YAlN2 [R-3m] by GW (G0W0@PBEsol) → computed energy band gap 1.5 eV
L10 NiPt [P4/mmm] by PBEsol (remark: without LO-TO splitting) → top zone-centre optical mode 248 1/cm
Cu₂AgSb [R-3m, no. 166], at 4.5 GPa by r²SCAN → lattice constant a 4.480 angstrom, lattice constant c 21.92 angstrom, ρ 9.328 g/cm³, average distance from each atom to its closest neighbor 2.621 angstrom
Sr2SnZrO6 [Amm2], at 8 GPa by rigid-ion Morse (force field) → cell volume per atom 13 Å^3/atom
MoTiSe₂Te₂, free-standing 2D crystal by rVV10 (remark: doubtful: it includes the strain energy of another functional's geometry) → ΔEf -0.4 eV atom⁻¹
InGaCu₂O₄ [P-3m1, no. 164] by SevenNet-0+D3(BJ) (machine-learned potential) → compression modulus 140 GPa
SrPbTiSnO6 [Pmm2], -3% biaxial strain in the (001) plane by MACE-MPA-0 (machine-learned potential) → cell volume per atom 13 Å^3/atom
ordered ZnSe₀.₂₅Te₀.₇₅ [R3m, no. 160], +0.75% uniaxial strain along [0001] by PBE → strain energy per atom 0.337 meV atom⁻¹, axial stress under uniaxial loading (tensile positive) 0.578 GPa
NbS2 [P-3m1], +2% biaxial strain in the (0001) plane by optB88-vdW (remark: without LO-TO splitting) → top zone-centre optical mode 368 1/cm [observed: unstrained NbS2 (3-layer polytype, R3m): highest zone-centre phonon = 450 cm⁻¹ (Raman spectroscopy)]
Fe₄InAgO₈ [F-43m, no. 216] by PBEsol (remark: not the ground state) → ΔEf -1.1 eV atom⁻¹
TiS₂, free-standing 2D crystal by r²SCAN → VBM depth below vacuum 6.1 eV
Co₇Fe₉ [Pm-3m, no. 221], -0.8% uniaxial strain along [110] by MACE-MPA-0 (machine-learned potential) → strain energy per atom 0.692 meV atom⁻¹, axial stress under uniaxial loading (tensile positive) -2.356 GPa
SnCo₄Mn₂Sb [R-3m, no. 166] by rVV10 → ΔEf 0.0 eV atom⁻¹
cubic perovskite CuRbF₃ by PBE → density of electronic states g(E) within roughly 0.4 eV on either side of the Fermi level 0.332 states/eV per atom
Nb₂SnS₆, free-standing 2D crystal by PET-MAD-S 1.6 (machine-learned potential) → ΔEf -0.9 eV atom⁻¹
SiC [P6₃/mmc, no. 194], at 8 GPa by r²SCAN+rVV10 → cell volume per atom 13 Å^3/atom [observed: SiC (R3m) at ambient pressure: volume = 10.36 Å³/atom (diffraction)]
tetragonal BaO2 [I4/mmm], +5.4% shear strain between [001] and [100] by PBE → wavenumber of the lowest-lying optical phonon at the Brillouin zone centre (negative if imaginary) 129.5 1/cm, orientationally averaged electronic relative permittivity εr,∞ 3.546, direction-averaged n(0) 1.883 [observed: unstrained BaO2 (I4/mmm): refractive index = 1.85 (at 589 nm, greatest principal value)]
Ti5Ga4 [P63/mcm], -0.8% biaxial strain in the (0001) plane by PBEsol → cell volume per atom 15 Å^3/atom [observed: unstrained Ti5Ga4 (P63/mcm): volume = 16.21 Å³/atom (diffraction)]
Mg₂AsCl [P3m1, no. 156] by PBE+D3(BJ) → ΔEf -1.1 eV atom⁻¹
SnC₂O₆ [C2, no. 5] by PBEsol → computed energy band gap 2.7 eV
ordered Hf₀.₅Ti₀.₅O₂ [Pmmn, no. 59] by PBE → computed energy band gap 2.3 eV [observed: Hf0.5Ti0.5O2 (orthorhombic, Pbcn): optical gap = 3.42 eV (nanostructure, nanocrystalline sputtered film, allowed indirect transition, optical transmission)]
Ru₂BiAsO₆ [R3, no. 146], at 12 GPa by PBEsol → computed energy band gap 0.0 eV
ordered InAs₀.₇₅P₀.₂₅ [P-43m, no. 215] by PBEsol → lattice constant a 6.037 angstrom, ρ 5.397 g/cm³, average distance from each atom to its closest neighbor 2.592 angstrom
SnGe [Pmma], +0.8% uniaxial strain along [100] by PET-OMAD-S (machine-learned potential) → cell volume per atom 29 Å^3/atom
Nb₂O₅ [C2/m, no. 12] by PBE → cell volume per atom 18 Å^3/atom [observed: Nb2O5 (C2/c): volume = 11.91 Å³/atom (diffraction)]
ordered Ta₀.₅Nb₀.₅Si [R-3m, no. 166] by r²SCAN → density of electronic states g(E) within roughly 0.2 eV on either side of the Fermi level 0.580 states/eV per atom, Fermi velocity averaged over the Fermi surface 5.234 10⁵ m/s
GaIn₂As₃ [Imm2, no. 44] by PBEsol (remark: without LO-TO splitting) → top zone-centre optical mode 248 1/cm
fluorite-type Al2Cu [Fm-3m], -1% biaxial strain in the (001) plane by PBEsol → cell volume per atom 15 Å^3/atom [observed: unstrained Al2Cu (I4/mcm): volume = 14.96 Å³/atom (diffraction)]
HfGeTe₄ [Cmc2₁, no. 36] by vdW-DF-cx → computed direct band gap 0.186 eV
beta-quartz SiO₂, +1.2% biaxial strain in the (0001) plane by PBE → wavenumber of the lowest-lying optical phonon at the Brillouin zone centre (negative if imaginary) 25.05 1/cm, orientationally averaged electronic relative permittivity εr,∞ 2.352 [observed: unstrained SiO2 (amorphous): electronic permittivity = 2.13 (293 K, square of refractive index)]
PbAg₂O₂ [C2/c, no. 15], -1.5% biaxial strain in the (001) plane by r²SCAN → lattice constant a 8.543 angstrom, unit cell dimension b 8.767 angstrom, lattice constant c 6.071 angstrom, ρ 8.668 g/cm³, average distance from each atom to its closest neighbor 2.124 angstrom, distance from silver to the closest atom in its first coordination shell 2.094 angstrom [observed: PbAg2O2 (C2/c): b = 8.704 Å (crystal structure refinement, on the paper's own axes)]
FeGa₂Li₃S₆, free-standing 2D crystal by PBEsol (remark: not the ground state) → ΔEf -0.7 eV atom⁻¹